Computed values

## ZrO2 (Pnma)
DFT (r2SCAN) results
ε∞: 4.69
vibrational part of the static dielectric constant: 12.6
refractive index n: 2.16
n_max − n_min: 0.083
sub-bandgap reflectance: 0.135
electronic contribution to the polarizability: 4.72 Å³ per formula unit
experiment: ZrO2 (baddeleyite, P21/c): size of the birefringence = 0.07 (single crystal, at 589 nm); ZrO2 (phase not stated): electronic permittivity = 4.84, refractive index = 2.19

## Al2SiSe (I-42d)
hybrid DFT (HSE06) results
ε∞: 8.71
refractive index n: 2.95
n_max − n_min: 0.046
sub-bandgap reflectance: 0.244
electronic contribution to the polarizability: 16.1 Å³ per formula unit

## AgCuIn2S4 (I-42m, No. 121)
DFT (r2SCAN) results
ε∞: 8.42
vibrational part of the static dielectric constant: 3.19
refractive index n: 2.90
n_max − n_min: 0.001
sub-bandgap reflectance: 0.238
electronic contribution to the polarizability: 31.0 Å³ per formula unit

## CoTi(PO4)2 (P-1, No. 2)
hybrid DFT (HSE06) results
ε∞: 3.39
refractive index n: 1.84
n_max − n_min: 0.042
sub-bandgap reflectance: 0.088
electronic contribution to the polarizability: 14.8 Å³ per formula unit

## Ti2V4O9 (P-3c1, No. 165)
hybrid DFT (HSE06) results
ε∞: 9.17
refractive index n: 3.03
n_max − n_min: 1.115
sub-bandgap reflectance: 0.254
electronic contribution to the polarizability: 27.0 Å³ per formula unit

## La2O2(SeO3) (Pc)
DFT (r2SCAN) results
ε∞: 3.67
vibrational part of the static dielectric constant: 11.6
refractive index n: 1.92
n_max − n_min: 0.048
sub-bandgap reflectance: 0.099
electronic contribution to the polarizability: 15.2 Å³ per formula unit

## Sr2ZnTeO6 (C2/m)
hybrid DFT (HSE06) results
ε∞: 3.71
refractive index n: 1.93
n_max − n_min: 0.012
sub-bandgap reflectance: 0.100
electronic contribution to the polarizability: 14.2 Å³ per formula unit

## MgCoP4O12 (C2/c, No. 15)
hybrid DFT (HSE06) results
ε∞: 2.55
refractive index n: 1.60
n_max − n_min: 0.018
sub-bandgap reflectance: 0.053
electronic contribution to the polarizability: 17.3 Å³ per formula unit

## MgTa2O6 (Pmn21)
hybrid DFT (HSE06) results
ε∞: 4.48
refractive index n: 2.12
n_max − n_min: 0.096
sub-bandgap reflectance: 0.128
electronic contribution to the polarizability: 13.6 Å³ per formula unit
experiment: MgTa2O6 (P42/mnm): refractive index = 2.07 (in the basal plane, direct focusing in a polarizing microscope)

## CaY2S4 (Pnma, No. 62)
hybrid DFT (HSE06) results
ε∞: 5.28
refractive index n: 2.30
n_max − n_min: 0.091
sub-bandgap reflectance: 0.155
electronic contribution to the polarizability: 23.3 Å³ per formula unit

## CuTaS3 (Pnma, No. 62)
DFT (r2SCAN) results
ε∞: 10.5
vibrational part of the static dielectric constant: 9.56
refractive index n: 3.24
n_max − n_min: 1.080
sub-bandgap reflectance: 0.279
electronic contribution to the polarizability: 18.1 Å³ per formula unit

## kilchoanite (tricalcium disilicate)
DFT (r2SCAN) results
ε∞: 2.81
vibrational part of the static dielectric constant: 5.62
refractive index n: 1.68
n_max − n_min: 0.004
sub-bandgap reflectance: 0.064
electronic contribution to the polarizability: 14.3 Å³ per formula unit
experiment: refractive index = 1.647 (kilchoanite, at 589 nm, least principal value); Ca3Si2O7 (rankinite, P21/c): size of the birefringence = 0.009 (single crystal, at 589 nm)

## NaYGeO4 (Pnma)
hybrid DFT (HSE06) results
ε∞: 2.95
refractive index n: 1.72
n_max − n_min: 0.037
sub-bandgap reflectance: 0.070
electronic contribution to the polarizability: 9.08 Å³ per formula unit

## xenotime yttrium(III) phosphate (I4_1/amd, No. 141)
hybrid DFT (HSE06) results
ε∞: 3.01
refractive index n: 1.74
n_max − n_min: 0.097
sub-bandgap reflectance: 0.072
electronic contribution to the polarizability: 6.88 Å³ per formula unit
experiment: refractive index = 1.72, size of the birefringence = 0.095 (xenotime, at 589 nm)

## Sn4O(PO4)2 (P21/c)
DFT (r2SCAN) results
ε∞: 3.96
vibrational part of the static dielectric constant: 6.64
refractive index n: 1.99
n_max − n_min: 0.065
sub-bandgap reflectance: 0.110
electronic contribution to the polarizability: 28.9 Å³ per formula unit

## half-Heusler TbNiSb (F-43m)
DFT (r2SCAN) results
ε∞: 16.9
vibrational part of the static dielectric constant: 2.97
refractive index n: 4.12
n_max − n_min: 0.000
sub-bandgap reflectance: 0.371
electronic contribution to the polarizability: 12.8 Å³ per formula unit